First-principles data

r²SCAN+D3(BJ) run on BaZnO2 (010) [Pna21], 3.7 Å film finished: calculated bandgap energy = 2.56 eV
HSE06 hybrid DFT run on SnO2 (001) [Pnma], 16.9 Å film finished: calculated bandgap energy = 3.10 eV; vs measured: bulk SnO2 (P42/mnm): band gap = 3.6 eV (300 K, optical)
HSE06 hybrid DFT run on RhCu2Al3 [P-3m1], (11-20) surface, 8.4 Å film finished: calculated bandgap energy = 0.00 eV
HISS run on MoPtPd (010) [Imm2], 9.8 Å film finished: calculated bandgap energy = 0.00 eV